Calculated properties

LC-ωPBE predicts that Pb3BiV3O12 (space group Cc) (on the r2SCAN structure) has a calculated Eg of 8.70 eV.
B3LYP predicts that alpha-BaZn2As2 (on the r2SCAN structure) has a calculated Eg of 1.29 eV. When BaZn2As2 (tetragonal ThCr2Si2-type (beta), I4/mmm) is measured, the band gap is 0.23 eV (ceramic, four-probe dc conductivity).
LAK gives NASICON-type RbTi2(PO4)3 a calculated Eg of 3.17 eV.
LC-ωPBE predicts that chalcopyrite AgInTe2 (on the r2SCAN+rVV10 structure) has a calculated Eg of 5.25 eV. As measured, it has a band gap of 1.04 eV.
DD-r²SCANH with spin-orbit coupling gives B3 BeTe (on the r2SCAN structure) a calculated Eg of 2.75 eV. In the lab, BeTe (F-43m) shows a band gap of 2.8 eV (indirect).
OFR2 gives tetrahedrite Cu12Sb4S13 a calculated Eg of 0.00 eV.
r²SCAN with its own U and V gives skutterudite CoSb3 (on the r2SCAN structure) a calculated Eg of 0.47 eV. Experimentally, it has a band gap of 0.04 eV (from Shubnikov-de Haas data, p-type).
r²SCAN0 gives cubic Cd4As2Br3 (space group Pa-3, no. 205) (on the r2SCAN+rVV10 structure) a calculated Eg of 2.76 eV.
MS2 predicts that triclinic NaYbP2S6 (space group P-1, no. 2) has a calculated Eg of 0.06 eV.
r²SCAN with spin-orbit coupling gives cubic Cs2SnI6 (space group Fm-3m, no. 225) (on the r2SCAN+rVV10 structure) a calculated Eg of 0.21 eV.
PBE0 predicts that livingstonite HgSb4S8 (on the r2SCAN+rVV10 structure) has a calculated Eg of 2.36 eV. When it is measured, the band gap is 1.6 eV (295 K, p-type).
DFT-HSE06 predicts that orthorhombic SiSe2 (on the r2SCAN+rVV10 structure) has a calculated Eg of 2.64 eV. In experiments on SiSe2 (phase not stated), the band gap is 2.4 eV.